- AgCuPS4 [I-4]: WC D(E) averaged from about 0.2 eV below to about 0.2 eV above E_F 0.660 states/eV per atom
- C2H12B2N2 [P21/c]: HSE06+D3 shortest H–neighbor distance in the first coordination shell 1.020 Å, longest H–X distance (X = first-shell neighbor) 1.226 Å
- cubic perovskite F3KYb [Pm-3m]: r²SCAN+rVV10 electron effective mass 0.52 m0
- Np [Im-3m]: HSE calculated band gap 0.00 eV; vs observed: Np (phase not stated): band gap 0 eV (metallic, no gap)
- AgFeI4 [C2]: HSE maximum spin magnetic moment on a single atom 3.805 Bohr magnetons
- B6As5Sb [Pm], -1% biaxial strain in the (100) plane: GGA-PBEsol volume 14.1 Å³/atom
- Hf2O8TiZr [P-42m], biaxially strained by +1% in the (001) plane: GGA-PBEsol volume 10.7 Å³/atom
- Ag3CrTe4 [P-43m]: PET-OMat-S (machine-learned potential) volume 35.1 Å³/atom
- C7H6N4S3 [P-1]: HSE06+D3 lattice parameter along the a axis 8.060 Å, cell parameter along the b axis 8.368 Å, c-axis length 8.356 Å, crystal density 1.615 g/cm3, ⟨d_NN⟩ 1.291 Å; vs observed: a = 7.886, b = 8.289, c = 8.34 Å (single crystal, 100 K, single-crystal X-ray diffraction, on the paper's own axes)
- GeIr2Ni2Si [P4/mmm]: GGA-PBEsol volume 14.0 Å³/atom
- Se3W [P-42_1m]: optB88-vdW calculated band gap 0.00 eV
- keatite (SiO2) [P43212], +0.75% uniaxial strain along [001]: CHGNet 0.3.0 (machine-learned potential) elastic strain energy 0.073 meV atom⁻¹, axial stress under uniaxial loading (tensile positive) 0.226 GPa
- C5H4Cl2OS2 [C2/c]: rVV10 volume 14.0 Å³/atom
- CTa6 [P-31m]: GGA-PBEsol (remark: doubtful: the cell is unstable against strain in DFT) stiffness matrix element C11 -6.84 GPa, stiffness matrix element C12 522.4 GPa, stiffness matrix element C13 152.4 GPa, stiffness matrix element C33 353.8 GPa, stiffness matrix element C44 -66.19 GPa
- InNZr2 MAX phase, biaxially strained by +0.8% in the (0001) plane: r²SCAN+rVV10 volume 17.5 Å³/atom
- C3Hf2N4Zr5 [R3m]: BEEF-vdW D(E) averaged from about 0.4 eV below to about 0.4 eV above E_F 0.249 states/eV per atom